Simulation summary

YNi4As2 [P42/mnm], neutral Ni-on-As antisite, 28-atom cell; PBEsol; density of states within about 0.4 eV of the Fermi level 0.840 states/eV per atom
Hf$_2$TaSi$_2$ [#127], (100) surface, 16.9 Å thick; LDA; work function 4.2 eV
MgSc$_3$S [#221], Mn$_{Mg}$ center, 1/8 substitution; BLYP; spin polarisation near the Fermi level -3.77 %; net spin moment of the cell 3.291 μB; largest spin moment on one atom 3.759 μB
InAl$_2$PSb$_2$ [#156], (11$\bar{2}$0) surface, 6.4 Å thick; r2SCAN+SOC; electron affinity 4.7 eV
AgNCO [P21/m], sheet, 1 layer; vdW-DF-C09; mean electron effective mass 6.75 m_e
Ca$_2$Mg$_3$Y [#123], Zn$_{Mg}$ center (14-fold site), 1/12 substitution; vdW-DF-cx (remark: doubtful: it includes the strain energy of another functional's geometry); substitution energy -0.2 eV
Ba$_3$Ga$_2$Si$_2$ [#71], neutral Ar$_{i}$ center, 35-site supercell; r2SCAN+SOC; density of states within about 0.4 eV of the Fermi level 0.381 states/eV per atom
rhombohedral perovskite LaCuO$_3$, Na$_{La}$ center, 1/8 substitution; PET-OMAD-S (machine-learned potential); substitution energy 4.6 eV
CuPd$_6$AuSn$_4$ [#164], Mg$_{Au}$ center, 1/4 substitution; r2SCAN+SOC; density of states within about 0.4 eV of the Fermi level 0.311 states/eV per atom
La$_6$As$_2$P$_3$Se [#2]; r2SCAN+rVV10+SOC; density of states within about 0.4 eV of the Fermi level 0.222 states/eV per atom
Ag$_2$Cu$_2$Al [#156]; HSE06; density of states within about 0.4 eV of the Fermi level 0.219 states/eV per atom
NaHClBr [Cm], (010) surface, 8.8 Å film; LDA (remark: doubtful: it includes the strain energy of another functional's geometry); surface energy 0.2 J/m2
HfTaN$_2$ [#164], (10$\bar{1}$0) surface, 5.2 Å thick; HSE12s; calculated band gap 0.0 eV
AlIn$_2$Se$_3$ [#1], two-dimensional structure, layer count 2; HSE06+D3; mean distance to the nearest neighbour 2.492 Å; height between the outermost atoms 13.71 Å; mean spacing of the layers 8.547 Å
InGaSe2 [Pmma]; DD-r2SCANH; calculated widest gap near the Fermi level 1.811 eV; calculated gap between filled and empty levels 1.811 eV
LaPd$_2$Sn$_2$ [#12], (010) surface, 10.2 Å thick; TM; work function 3.9 eV
K$_2$NiF$_6$ [#225]; r²SCAN; formation energy -2.5 eV/atom; vs experimental value: formation enthalpy -1963 kJ/mol, or -2.261 eV per atom (at 298 K, by solution calorimetry)
CaBi$_2$HfO$_6$ [#146], Sb$_{Bi}$ center (site 2 of 2), 1/6 substitution; r²SCAN; substitution energy 0.0 eV
CsCl-type PdAl, Nb$_{Al}$ center, 1/16 substitution; r²SCAN; density of states within about 0.4 eV of the Fermi level 0.414 states/eV per atom
Ti$_3$Nb$_2$C$_2$N$_3$ [#139]; PBEsol (remark: without LO-TO splitting); highest zone-center phonon frequency 659 cm-1
AuAgCuIn$_3$ [#12], (110) surface, 14.1 Å thick; vdW-DF-cx; work function 4.1 eV
SrSi$_2$ [#166], neutral H$_{i}$ center, 24-site supercell; rev-vdW-DF2; density of states within about 0.4 eV of the Fermi level 0.225 states/eV per atom
Pb5S2SeTe2 [Imm2], (010) surface, 12.4 Å film; revTPSS (remark: doubtful: it includes the strain energy of another functional's geometry); surface energy 0.1 J/m2
Ag2CdSiS2Se2 [Fmm2], (110) surface, 8.5 Å film; HSE06; calculated smallest direct gap 1.168 eV
Nb$_2$S [#12], Cl$_{S}$ center (site 1 of 2), 1/12 substitution; optB88-vdW; density of states within about 0.4 eV of the Fermi level 0.597 states/eV per atom
DyPtGa [#62]; PET-OMat-S (machine-learned potential); volume 20 Å³/atom
LaZrTe3 [C2/m], neutral Zr vacancy, 30-atom cell; HSE06; density of states within about 0.4 eV of the Fermi level 0.328 states/eV per atom
SnSi6C4Ge3 [P1], B substituting for Si (site 1 of 6), 1 in 18; LDA; density of states within about 0.4 eV of the Fermi level 0.124 states/eV per atom
TiAuAl, (11$\bar{2}$0)-oriented slab, ~11 Å thick; rev-vdW-DF2; density of states within about 0.2 eV of the Fermi level 1.076 states/eV per atom
LuH$_2$Br [#166]; rVV10; lowest optical phonon at the zone centre (negative if imaginary) 44.50 cm⁻¹
Sc$_5$Fe [#12], (100) surface, 20.4 Å thick; optPBE-vdW; density of states within about 0.2 eV of the Fermi level 1.342 states/eV per atom
BaMnIrAs$_2$ [#119]; mBEEF (remark: not the ground state); density of states within about 0.4 eV of the Fermi level 0.589 states/eV per atom; spin polarisation near the Fermi level 30.07 %; largest spin moment on one atom 3.634 μB